First-principles data

With r2SCAN meta-GGA, we obtain for Pt substituting for Ru in RuGe [Pm-3m] (1 in 16) a lattice constant a of 3.021 Å, a mean distance from the doped site to its 8 nearest neighbours of 2.678 Å and a change in volume per atom of 0.911 %.
Calculations on a film with its surfaces parallel to the (001) planes of ZrC (~9 Å thick) with GGA-PBE yield a lattice constant a of 3.324 Å, a mean distance to the nearest neighbour of 2.300 Å and a height between the outermost atoms of 7.027 Å.
With GGA-PBE, we obtain for an iron substitutional on manganese in thortveitite-type V₂Mn₂O₇ (1 in every 6 substituted) (remark: not the ground state) a lattice constant a of 6.409 Å, a lattice constant b of 8.730 Å, a lattice constant c of 5.048 Å, a mean distance from the doped site to its 6 nearest neighbours of 2.103 Å and a change in volume per atom of -0.555 %.
Calculations on Cd3S2Se [Cm] with GGA-PBEsol yield a lattice constant a of 15.43 Å, a lattice constant b of 4.181 Å and a lattice constant c of 9.945 Å.
With GGA-PBEsol, we obtain for tetragonal WO3 [P4/ncc] a lattice constant a of 5.269 Å and a lattice constant c of 7.833 Å. Experimentally, WO3 (P4/ncc) has a = 5.288, c = 7.863 Å (diffraction).
Calculations on a zirconium substitutional on titanium in cubic TiSrO₃ [No. 221] (1 in every 7 substituted) with GGA-PBEsol yield a lattice constant a of 3.926 Å, a mean distance from the doped site to its 6 nearest neighbours of 2.047 Å and a change in volume per atom of 2.682 %.
Calculations on ZrHfN [No. 31] with GGA-PBE yield a lattice constant a of 3.283 Å, a lattice constant b of 5.395 Å, a lattice constant c of 5.382 Å, a density of 9.886 g/cm³, a mean distance to the nearest neighbour of 2.250 Å and a shortest distance between two atoms of 2.241 Å.
Calculations on Si₇C [No. 215] with GGA-PBE yield a lattice constant a of 5.194 Å.